Calculated properties

Cd4SSe2Te (R3m, No. 160), +2% biaxial strain parallel to (10-10); MACE-MPA-0 (machine-learned potential); elastic strain energy: 4.485 meV per atom; half-trace of the in-plane stress tensor (compression negative): 1.168 GPa
Cd2Mg3Se5 (I-4m2, No. 119), in the Mg3Hg2Se5 lattice; hybrid DFT (HSE06) (remark: without LO-TO splitting); top zone-centre optical mode: 318 cm⁻¹
CaAl2Si2 (P63/mmc); PET-OMAD-S (machine-learned potential) (remark: without LO-TO splitting); top zone-centre optical mode: 376 cm⁻¹
IrAuO2 (P6_3/mmc, No. 194); LDA+U (remark: doubtful); ε(0): 14
CdAg (P4/nmm), on the lattice of AuAg; DFT (r2SCAN); ρab (phonon-limited, 300 K): 3.100 micro-ohm cm; phonon-limited resistivity along the c axis at 300 K: 3.313 micro-ohm cm; electron-phonon coupling constant λ: 0.237; mean free path of electrons at 300 K: 29.51 nm [measured: unstrained CdAg (Pm-3m): resistivity 6.6 μΩ cm (298 K)]
Ta2TiC2 (Immm, No. 71); DFT (PBEsol); bulk modulus K: 233 GPa
Sr2RaSe3 (P-3m1, No. 164), +1% biaxial strain parallel to (11-20); hybrid DFT (HSE06); calculated minimum direct band gap: 3.416 eV
In3NPSb (P3m1, No. 156); PET-MAD-S 1.6 (machine-learned potential); frequency of the lowest Γ-point optical mode (negative values denote imaginary frequencies): 34.21 cm⁻¹
CuIn3Sb2S2 (P-4m2); PBEsol+D3(BJ); E_form: -0.2 eV/atom
PtTe5 (P2/m, No. 10), sheared by +1.12% between the [010] and [100] axes; DFT (r2SCAN); calculated bandgap: 0.0 eV
3R beta-CuCNS (R3m); hybrid DFT (HSE06); calculated minimum direct band gap: 3.787 eV [measured: CuCNS (rhombohedral beta-CuCNS, R3m): smallest direct gap 3.84 eV (film, UV-vis absorption)]
V4TaCN4 (P3m1, No. 156); DFT (PBEsol); electron-phonon resistivity at 300 K: 32 micro-ohm cm
ZrTlCsF6 (P312, No. 149); hybrid DFT (HSE06); calculated minimum direct band gap: 6.385 eV
ZnAuNi2 (Cmmm, No. 65); vdW-DF3-opt2 (remark: without LO-TO splitting); top zone-centre optical mode: 261 cm⁻¹
delafossite YCuO2 (R-3m), +2% uniaxial strain along [11-20], other dimensions held; optB88-vdW; calculated bandgap: 2.7 eV [measured: unstrained YCuO2 (phase not stated): optical gap 3.5 eV]
ZnPbCdMgSe4 (I-4, No. 82), ε_[110] = +2%, uniaxial; vdW-DF2; elastic strain energy: 0.726 meV per atom; uniaxial stress σ (positive in tension): 0.364 GPa